Calculated properties

ordered PbS₀.₈Te₀.₂ [R3̄m, rhombohedral]
functional: PBE
remark: doubtful
me*: 0.15 m₀

(001) diamond cubic Si surface, 5.4 Å layer with hydrogen surface passivation
functional: PBEsol
ionization energy: 5.4 eV

hexagonal GaP
functional: HSE06@PBE
calculated band gap: 2.0 eV
experimental value: GaP (P63mc): band gap = 2.19 eV (nanostructure, film, 10 K, photoluminescence excitation)

ordered Sc₀.₅Ga₀.₅N [R3̄m, rhombohedral], neutral N-on-Ga antisite, 28 atoms per supercell
functional: PBEsol
average outward displacement of the defect's nearest neighbors: 0.098 Å
maximum host-atom displacement: 0.288 Å